DFT results

trigonal Al$_2$AsSb (P3m1, trigonal); GGA-PBEsol; enthalpy of formation -0.25 eV per atom
orthorhombic CaF$_2$ (Pmc2$_1$, orthorhombic); GGA-PBE; average volume per atom 14.7 A^3/atom; vs experimental value: CaF2 (Fm-3m): volume 13.59 Å³/atom (diffraction)
rhombohedral ScBi$_2$FeO$_6$ (R3, rhombohedral), (0001) biaxial strain, ε$_∥$ = +3%, ε$_⊥$ = 0; GGA-PBEsol; nearest-neighbor distance averaged over all atoms 2.069 angstrom; shortest Bi–neighbor distance in the first coordination shell 2.242 angstrom; largest Bi–ligand distance in the first coordination shell 2.628 angstrom
monoclinic Ta$_5$NbN$_3$ (Cm, monoclinic); GGA-PBE; average volume per atom 13.5 A^3/atom
PtNiGa2 (P4/mmm), +2.4% biaxial strain in the (001) plane, other dimensions held; GGA-PBE; computed bandgap 0.00 eV
BiSbTe$_3$, 2D sheet, +1.6% in-plane biaxial strain; PBEsol+D3; computed bandgap 0.62 eV
Ba2TiVO6 (P4/mmm), +3% uniaxial strain along [001]; LAK; density of electronic states g(E) within roughly 0.2 eV on either side of the Fermi level 0.151 states/eV per atom; spin polarization near the Fermi level 100 %; maximum local spin moment 1.062 μ_B
monoclinic Hf$_4$AuCu (C2/m, monoclinic), (001) biaxial strain, ε = -1%; PBEsol+SOC; density of electronic states g(E) within roughly 0.2 eV on either side of the Fermi level 0.509 states/eV per atom